Simulation summary

KNa4CoO4 (Pmn21)
functional: r2SCAN
max. atomic spin moment ms: 2.920 Bohr magnetons

half-Heusler ScNiSb (F4̄3m)
functional: PBEsol
computed band gap Eg: 0.28 eV
lab value: band gap = 0.38 eV (Arrhenius fit of resistivity)

zinc pyroarsenate (C2/m)
functional: PBE+D3(BJ)
computed Eg^dir: 2.272 eV

stannite-type Cu₂FeGeSe₄, in the unit cell of Cu₂FeSnSe₄
functional: HSE06
computed band gap Eg: 1.03 eV